Formula, Symmetry, Case, Functional, Result, expt.
wurtzite BN, -, -, DFT-HSE06, calculated smallest direct gap 9.95 eV, "BN (hexagonal (layered), P63/mmc): smallest direct gap = 6.42 eV (film, 300 K, photocurrent excitation spectroscopy)"
TiP-type HfAs, P63/mmc, (10-12) surface, r²SCAN+rVV10, surface energy γ 1.65 J/m2, -